Within PET-OMat-S (machine-learned potential), PdW2NbSi5 (space group Cm) is found to have a Voigt–Reuss–Hill shear modulus of 73.77 GPa, a Young's modulus (Voigt–Reuss–Hill average) of 195.3 GPa, a Poisson's ratio (Voigt–Reuss–Hill average) of 0.323, a polycrystalline longitudinal sound velocity of 5.602 km/s, a polycrystalline transverse sound velocity of 2.862 km/s and a θD from the mean sound velocity of 391.5 K.
Within SevenNet-l3i5 (machine-learned potential), MoP (space group P-6m2) (+2% biaxial strain in the (10-10) plane) (remark: without LO-TO splitting) is found to have an ω_max(Γ) of 361 1/cm. Experimentally, unstrained MoP (P-6m2) has a highest zone-centre phonon of 409 cm⁻¹ (single crystal, Raman at room temperature).
HfTaTi2Si4 (space group Pmmm) (+2% biaxial strain in the (001) plane) was studied in SCAN, where its N(E) within ~0.2 eV of EF equals 0.519 states/eV per atom.
NbBGe2 (space group R3m) was studied in GGA-PBEsol, where its N(E) within ~0.2 eV of EF equals 0.324 states/eV per atom and its mean Fermi velocity ⟨vF⟩ equals 6.645 10⁵ m/s.
Within GGA-PBEsol, CuAgEu2As2 (space group P-6m2) is found to have a magnetization M of 2.33 μ_B/atom.
hexagonal CuSe was studied in r²SCAN, where its N(E) within ~0.4 eV of EF equals 0.327 states/eV per atom.
LiAuF6 (space group R-3) (+1.6% biaxial strain in the (0001) plane) was studied in GW (G0W0 from PBE), where its calculated lowest direct bandgap equals 5.480 eV.
Within GGA-PBE, BiSbO4 (space group Cmmm) (+0.8% uniaxial strain along [001]) is found to have a unit-cell edge length a of 7.174 Å, a lattice parameter b of 7.419 Å, a lattice constant c of 3.336 Å, a ρ of 7.383 g/cc, an average distance from each atom to its closest neighbor of 2.075 Å and a shortest center-to-vertex distance in the Sb coordination polyhedron of 1.971 Å.
Within PET-OMAD-S (machine-learned potential), LiCdPO4 (space group Pnma) (-2.25% uniaxial strain along [100], other dimensions held) is found to have a strain energy per atom of 2.051 meV/atom and a σ (uniaxial, tension positive) of -2.583 GPa.
Zr2HfGeO8 (space group C222) was studied in GGA-PBE (remark: doubtful: it includes the strain energy of another functional's geometry), where its heat of formation equals -2.93 eV atom⁻¹.
Within r²SCAN, SnSi5 (space group P3m1) is found to have a volume per atom of 22.4 Å³ per atom.
RuRe (space group Pm-3m) was studied in SevenNet-l3i5 (machine-learned potential), where its heat of formation equals 0.22 eV atom⁻¹.
InN (-3% biaxial strain in the (10-10) plane) was studied in PBE+D3(BJ), where its volume per atom equals 15.2 Å³ per atom. In the lab, unstrained InN (P63mc) shows a volume of 15.39 Å³/atom (diffraction).
Within GGA-PBE, TaLuLa2O7 (space group Cmmm) is found to have a heat of formation of -3.31 eV atom⁻¹.
Within GFN1-xTB (tight binding), Ti5C2N3 (space group I4/mmm) (+1.5% uniaxial strain along [001]) is found to have a strain energy per atom of 2.218 meV/atom and a σ (uniaxial, tension positive) of 4.625 GPa.
Nb2TaC3 (space group Immm) (-2% biaxial strain in the (001) plane) was studied in PET-OMAD-S (machine-learned potential), where its lowest zone-centre optic mode frequency (negative when imaginary) equals 99.00 1/cm.